Calculated properties

GaSb (Fm-3m, cubic) was studied in GGA-PBE, where its mean atomic volume equals 24.3 Å^3/atom.
Sr4HgCdGe2 (R-3m, rhombohedral) (P = 1 GPa) was studied in GGA-PBEsol, where its a-axis lattice constant equals 5.415 Å, its c equals 26.54 Å, its crystal density equals 5.979 g/cm^3, its mean nearest-neighbour (NN) spacing equals 3.305 Å, its shortest bond length from Hg to its first coordination sphere equals 3.298 Å and its d_max from Hg to its first coordination shell equals 3.309 Å.
Within r²SCAN, YLuO3 (P3m1, trigonal) is found to have a calculated min. direct gap of 5.090 eV.
Within LAK, orthorhombic LaTiO3 (Pnma) (remark: doubtful: the average over energy may be far from the value at the Fermi level itself, and can even change the other way) is found to have a D(E) averaged from about 0.4 eV below to about 0.4 eV above E_F of 0.438 states/eV per atom.
4H-SiC ((11-20) plane strained biaxially by +2%, remaining dimensions unchanged) was studied in PBE0@PBE, where its calculated band-gap energy equals 3.63 eV. In the lab, unstrained SiC (4H, P63mc) shows a band gap of 3.26 eV (300 K).
Within GGA-PBEsol, CdMnTe2 (Pm, monoclinic) is found to have a largest on-site spin moment of 4.128 μB.
Within PET-OMAD-S (machine-learned potential), a 2D sheet of WAsBr (remark: without LO-TO splitting) is found to have a highest-frequency Γ mode without LO–TO splitting of 259 cm^-1.
Within vdW-DF2, Li2ScTa (Pmm2, orthorhombic) (ε_[100] = +0.75%, uniaxial) is found to have a mean atomic volume of 19.8 Å^3/atom.
TaW7 (C2/m, monoclinic) ((001) plane strained biaxially by -2.25%, remaining dimensions unchanged) was studied in GGA-PBEsol, where its D(E) averaged from about 0.2 eV below to about 0.2 eV above E_F equals 0.394 states/eV per atom, its E_strained − E_unstrained equals 38.87 meV atom⁻¹ and its direction-averaged in-plane stress σ_ip (positive for tension) equals -18.04 GPa.
Within GGA-PBEsol, YScAuGa (P-42m) is found to have a mean atomic volume of 20.6 Å^3/atom.
Within GGA-PBEsol, Ca3NAs (Pnma) is found to have a mean atomic volume of 20.9 Å^3/atom. Measurements on it find a volume of 21.54 Å³/atom (diffraction).
Within rev-vdW-DF2, W2NCl8 (P-1, triclinic) ((001) plane strained biaxially by +2%, remaining dimensions unchanged) is found to have a mean nearest-neighbour (NN) spacing of 2.193 Å, a shortest bond length from Cl to its first coordination sphere of 2.275 Å and a d_max from Cl to its first coordination shell of 2.648 Å.
A sheet of ScGe2SbS5 was studied in RPBE (remark: doubtful), where its IP equals 6.26 eV.
NiCoAl (F-43m, cubic) ((001) biaxial strain, ε = -1.5%) was studied in vdW-DF-C09, where its total magnetic moment per atom equals 0.35 μB per atom.
Within CHGNet 0.3.0 (machine-learned potential), MnFe2Ni (P4/mmm, tetragonal) (ε_[001] = -2%, uniaxial) is found to have an E_strained − E_unstrained of 0.708 meV atom⁻¹ and a stress along the uniaxial loading direction (positive for tension) of -1.083 GPa.
MnFe2 (Fmmm, orthorhombic) ((010) biaxial strain, ε = +0.8%) was studied in GGA-PBE, where its d_max from Fe to its first coordination shell equals 2.484 Å and its (010) out-of-plane strain equals -0.686 %.
FeCo2Ni (P4/mmm, tetragonal) was studied in EAM (force field), where its bulk elastic modulus equals 161 GPa.
rock-salt NaCl (Fm-3m) (-1.5% uniaxial strain along [111]) was studied in PET-OMat-S (machine-learned potential), where its mean atomic volume equals 22.9 Å^3/atom. In the lab, unstrained NaCl (Fm-3m) shows a volume of 21.99 Å³/atom (293 K, diffraction).
Within SevenNet-l3i5 (machine-learned potential), CrNbN2 (R-3m, rhombohedral) (remark: without LO-TO splitting) is found to have a highest-frequency Γ mode without LO–TO splitting of 598 cm^-1.
Within PBE+D3(BJ), InGaSe2 (P-3m1) is found to have a C13 of 10.93 GPa, a C33 of 36.17 GPa and a C44 of 8.94 GPa.
Within DFT-LDA, Cs2Te (Fm-3m, cubic) is found to have a formation energy per atom of -1.19 eV atom⁻¹. Measurements on Cs2Te (Pnma) find a formation enthalpy of -363 kJ/mol (at 298.15 K, by solution calorimetry).
HfWTi2O8 (P-4m2, tetragonal) was studied in GGA-PBEsol, where its total magnetic moment per atom equals 0.09 μB per atom.
Within MACE-MPA-0 (machine-learned potential), LiSbO2 (R-3m, rhombohedral) is found to have a formation energy per atom of -1.40 eV atom⁻¹.
RuO4 (C2/c, monoclinic) (ε_[001] = -0.8%, uniaxial) was studied in rev-vdW-DF2, where its CBM effective mass equals 2.41 m_0.